Computed values

Experiment gives Pb2V2O5(SeO3)2 (P-1) a volume of 14.04 Å³/atom (293 K, diffraction). Calculations on Pb2V2O5(SeO3)2 (P-1) with vdW-DF2 yield a volume per atom of 15.4 Å³ per atom.
Calculations on BaTm2ZnO5 (Pnma) with revPBE+D3 yield an E_form of -2.93 eV/atom.
With optB86b-vdW, we obtain for Nb3Se5Cl7 (P21/m) an E_form of -1.13 eV/atom.
Calculations on scandium chloride (R-3) with DFT (PBE) yield a theoretical minimum direct band gap of 3.93 eV.
Experiment gives Ga2Se3 (Cc) a band gap of 1.98 eV (β, 300 K, electrical). Calculations on β-gallium(III) selenide (on the r2SCAN structure) with r2SCANh yield a theoretical minimum direct band gap of 2.17 eV.
Calculations on Ba2TiGe2O8 (Cmm2) with HSE06+D3 yield an E_form of -2.63 eV/atom.
As measured, W (Im-3m) has a = 3.16 Å (bcc, pyrolytic deposit). With vdW-DF3-opt2, we obtain for tungsten (Im-3m) a lattice parameter along the a axis of 3.166 Å.
As measured, RbCu2VS4 (Ama2) has a band gap of 1.45 eV (optical measurement). With B3LYP, we obtain for RbCu2VS4 (Ama2) (on the r2SCAN structure) a theoretical minimum direct band gap of 2.60 eV.